Calculated properties

Mn3ZnC (Pm-3m), +1.2% biaxial strain in the (110) plane by HSE06 => density of states within about 0.2 eV of the Fermi level 0.133 states/eV per atom, spin polarisation near the Fermi level 32.61 %, largest spin moment on one atom 3.707 μB, energy relative to the unstrained cell 3.170 meV/atom, mean in-plane stress, positive in tension 2.922 GPa; vs measured: unstrained Mn3ZnC (cubic, Pm-3m): ordered moment 1.6 μB (for Mn, ferromagnetic cubic phase, between 233 K and 380 K)
tetragonal Sr₄Sb₂O (I4mm) by MN12-SX => computed smallest direct gap 1.746 eV
rutile SnO₂ (P4₂/mnm), under biaxial strain of -1.2% in the (100) plane by r2SCAN0 => volume 12 Å³/atom; vs measured: unstrained SnO2 (P42/mnm): volume 11.92 Å³/atom (diffraction)
InAu2Sb (R-3m) by PBEsol => lowest optical phonon at the zone centre (negative if imaginary) 78.89 cm⁻¹
cubic Mg₂NiPd (Fm3̄m) by r2SCAN => bulk modulus 102 GPa
HfAs2 (P4/nmm) by OFR2 => computed band gap 0.0 eV
rhombohedral ordered Cd₀.₅Zn₀.₅Se (R3m), (0001) biaxial strain, ε∥ = +2%, ε⊥ = 0 by HSE06 => computed smallest direct gap 1.622 eV, energy relative to the unstrained cell 7.009 meV/atom, mean in-plane stress, positive in tension 2.309 GPa; vs measured: unstrained Cd0.5Zn0.5Se (alloy, F-43m): band gap 2.1 eV (experimental value quoted from Adachi's 2009 compilation)
rhombohedral ordered Sc₀.₆Al₀.₄N (R3̄m), under biaxial strain of +2% in the (0001) plane by r2SCAN => computed band gap 0.9 eV
Ti2Nb2Ru (R-3m) by LDA => density of states within about 0.2 eV of the Fermi level 1.198 states/eV per atom
orthorhombic Mg₂VO₃ (Immm) by PET-OMat-S (machine-learned potential) => bulk modulus 152 GPa
tetragonal GdNbO₄ (I4₁/amd) by PBEsol => volume 15 Å³/atom
tetragonal Mg₅ZnO₆ (P4/mmm), under biaxial strain of +1% in the (001) plane by PET-MAD-S 1.6 (machine-learned potential) => volume 9 Å³/atom
tetragonal ordered Cd₀.₇₅Hg₀.₂₅TlCl (I4̄2m) by HSE12 => volume 31 Å³/atom
trigonal HfPt₂Se₄Te₂ (P3̄m1), using the TiPt₂Se₄Te₂ cell parameters by LDA (VWN) => computed band gap 0.0 eV
rhombohedral Ca₂CN₂O (R3̄m) by r2SCAN => formation energy -1.8 eV/atom
orthorhombic ordered In₀.₇₅Al₀.₂₅Sb (Pmm2) by M06-SX => computed smallest direct gap 0.806 eV